Simulation summary

r2SCANh run on rutile F2Zn (P42/mnm, tetragonal) finished: cell length a = 4.693 angstrom, c-axis lattice parameter = 3.120 angstrom; vs experimental value: a = 4.7, c = 3.13 Å (rutile)
optB88-vdW run on Fe2CoGa (F-43m) finished: cell length a = 5.713 angstrom
r2SCAN+D3 run on khatyrkite (Al2Cu) finished: cell length a = 5.959 angstrom, c-axis lattice parameter = 4.772 angstrom; vs experimental value: a = 6.07, c = 4.87 Å (θ)
PBE run on Mn4Nb2O9 (P-3c1, trigonal) finished: cell length a = 5.294 angstrom, c-axis lattice parameter = 14.450 angstrom; vs experimental value: a = 5.335, c = 14.32 Å (Nb2Mn4O9 type)
OFR2 run on IrS2 (Pnma, orthorhombic) finished: cell length a = 19.890 angstrom, lattice parameter b = 3.575 angstrom, c-axis lattice parameter = 5.635 angstrom; vs experimental value: a = 19.791, b = 3.567, c = 5.624 Å (diffraction, on the paper's own axes)
revPBE run on chalcopyrite AgAlSe2 finished: cell length a = 6.098 angstrom, c-axis lattice parameter = 11.181 angstrom; vs experimental value: a = 5.95, c = 10.75 Å (chalcopyrite)
r2SCAN run on GdPd (Cmcm) finished: cell length a = 3.796 angstrom, lattice parameter b = 10.709 angstrom, c-axis lattice parameter = 4.536 angstrom; vs experimental value: a = 3.736, b = 10.55, c = 4.548 Å (diffraction, on the paper's own axes)
vdW-DF-cx run on F3Sb (Ama2, orthorhombic) finished: cell length a = 7.139 angstrom, lattice parameter b = 7.450 angstrom, c-axis lattice parameter = 4.943 angstrom; vs experimental value: a = 7.26, b = 7.46, c = 4.95 Å (diffraction, on the paper's own axes)
r2SCAN+D3 run on forsterite (Mg2O4Si) finished: cell length a = 10.126 angstrom, lattice parameter b = 5.948 angstrom, c-axis lattice parameter = 4.738 angstrom; vs experimental value: a = 10.19, b = 5.978, c = 4.753 Å (diffraction, on the paper's own axes)
rev-vdW-DF2 run on CuAu-I-type MnPt finished: cell length a = 2.786 angstrom, c-axis lattice parameter = 3.694 angstrom; vs experimental value: a = 2.827 Å (β1, primitive tetragonal, 50 at.% Pt, c/a = 1.298, X-ray diffraction)
BLYP run on α-MoO4Zn finished: cell length a = 7.147 angstrom, lattice parameter b = 8.610 angstrom, c-axis lattice parameter = 10.170 angstrom, angle between the b and c axes = 99.84 degrees, beta = 105.84 degrees, interaxial angle gamma = 102.39 degrees
rVV10 run on beta-CdO3Te finished: cell length a = 7.532 angstrom, lattice parameter b = 14.693 angstrom, c-axis lattice parameter = 11.212 angstrom; vs experimental value: a = 7.458, b = 14.522, c = 11.046 Å (293 K, diffraction, on the paper's own axes)
vdW-DF2 run on SrB4O7 (Pmn21) finished: cell length a = 10.901 angstrom, lattice parameter b = 4.511 angstrom, c-axis lattice parameter = 4.327 angstrom; vs experimental value: a = 10.706, b = 4.431, c = 4.237 Å (diffraction, on the paper's own axes)
LAK run on ClNa3O4W (P4/nmm, tetragonal) finished: cell length a = 7.409 angstrom, c-axis lattice parameter = 5.264 angstrom; vs experimental value: a = 7.518, c = 5.36 Å (293 K, diffraction)
revPBE+D3 run on clinopyroxene CaFeO6Si2 finished: cell length a = 9.969 angstrom, lattice parameter b = 8.896 angstrom, c-axis lattice parameter = 5.194 angstrom, beta = 103.53 degrees; vs experimental value: a = 9.843, b = 9.007, c = 5.24 Å (1.4 K, powder neutron diffraction, on the paper's own axes)
PBEsol run on KTP-type AsO5RbTi finished: cell length a = 13.260 angstrom, lattice parameter b = 6.679 angstrom, c-axis lattice parameter = 10.767 angstrom; vs experimental value: a = 13.218, b = 6.65, c = 10.761 Å (10 K, diffraction, on the paper's own axes)
HSE06 run on BaCuEr2O5 (Pnma, orthorhombic) finished: cell length a = 12.050 angstrom, lattice parameter b = 5.610 angstrom, c-axis lattice parameter = 7.092 angstrom; vs experimental value: a = 12.142, b = 5.646, c = 7.107 Å (diffraction, on the paper's own axes)
revPBE run on Tl2Cd2(SO4)3 (P213) finished: cell length a = 10.774 angstrom; vs experimental value: a = 10.421 Å (295 K, diffraction)
r2SCAN+U run on perovskite KNiF3 (Pm-3m) finished: cell length a = 4.016 angstrom; vs experimental value: a = 4.013 Å (E2_1 (perovskite type))
LDA run on CsS2Sb (P21/c, monoclinic) finished: cell length a = 7.253 angstrom, lattice parameter b = 9.588 angstrom, c-axis lattice parameter = 7.036 angstrom, beta = 102.59 degrees; vs experimental value: a = 7.715, c = 7.059 Å (structure determination, on the paper's own axes)
r2SCAN+D4 run on CoB (Pnma) finished: cell length a = 5.095 angstrom, lattice parameter b = 3.036 angstrom, c-axis lattice parameter = 3.871 angstrom; vs experimental value: a = 5.243, b = 3.037, c = 3.948 Å (diffraction, on the paper's own axes)
HSE06+D3 run on cubic Laves phase Zn2Zr finished: cell length a = 7.263 angstrom; vs experimental value: a = 7.393 Å
PBE run on h-MnO3Y (P63cm, hexagonal) finished: cell length a = 6.149 angstrom, c-axis lattice parameter = 11.503 angstrom; vs experimental value: a = 6.146, c = 11.401 Å (polycrystal, X-ray diffraction)
optB86b-vdW run on S3TaTl (Pnma, orthorhombic) finished: cell length a = 9.208 angstrom, lattice parameter b = 3.497 angstrom, c-axis lattice parameter = 14.285 angstrom; vs experimental value: a = 9.228, b = 3.503, c = 14.209 Å (diffraction, on the paper's own axes)
B3LYP run on chalcopyrite ZnSnAs2 (I-42d) finished: cell length a = 5.980 angstrom, c-axis lattice parameter = 11.973 angstrom; vs experimental value: a = 5.851, c = 11.703 Å (experimental value quoted from earlier work)
r2SCAN run on I2O6Pd (Pbca, orthorhombic) finished: cell length a = 6.052 angstrom, lattice parameter b = 6.135 angstrom, c-axis lattice parameter = 14.772 angstrom; vs experimental value: a = 5.839, b = 6.037, c = 15.071 Å (293 K, diffraction, on the paper's own axes)
r2SCAN run on CdSc2S4 (Fd-3m) finished: cell length a = 10.770 angstrom; vs experimental value: a = 10.733 Å (spinel)
PBEsol run on hexagonal Laves phase CaMg2 finished: cell length a = 6.185 angstrom, c-axis lattice parameter = 10.000 angstrom; vs experimental value: a = 6.23, c = 10.12 Å (C14)
r2SCAN+D4 run on C14 Al2Zr finished: cell length a = 5.270 angstrom, c-axis lattice parameter = 8.707 angstrom; vs experimental value: a = 5.284, c = 8.75 Å (295 K, powder X-ray diffraction)
revPBE+D3 run on GeIn2Na2S6 (Cc, monoclinic) finished: cell length a = 12.211 angstrom, lattice parameter b = 7.602 angstrom, c-axis lattice parameter = 12.170 angstrom, beta = 109.57 degrees; vs experimental value: a = 12.165, b = 7.821, c = 12.236 Å (single crystal, 293 K, single-crystal X-ray diffraction, on the paper's own axes)
rVV10 run on Nb5Ga3 (I4/mcm) finished: cell length a = 10.402 angstrom, c-axis lattice parameter = 5.122 angstrom; vs experimental value: a = 10.306, c = 5.07 Å (W5Si3 type)
RPBE run on IrSe2 (Pnma) finished: cell length a = 21.425 angstrom, lattice parameter b = 3.822 angstrom, c-axis lattice parameter = 6.062 angstrom; vs experimental value: a = 20.94, b = 3.74, c = 5.93 Å (diffraction, on the paper's own axes)